DFT results

Within BEEF-vdW, Ti₂Co₃Ga in R-3m (on the lattice of Sc2Co3Ga) is found to have a DOS near E_F (about ±0.2 eV) of 1.050 states/eV per atom.
Within mTASK, Ta₂NbVC₃ in Cm (on the lattice of Ta2HfVC3) is found to have a DOS near E_F (about ±0.2 eV) of 0.405 states/eV per atom.
As measured, CdTe (F-43m) has a volume of 34.01 Å³/atom (diffraction). rock-salt CdTe in Fm-3m was studied in r²SCAN, where its mean atomic volume equals 28.2 Å³/atom.
Ag₂Cu₃PdSn₂ in Pm was studied in PET-OMat-S (machine-learned potential), where its mean atomic volume equals 16.5 Å³/atom.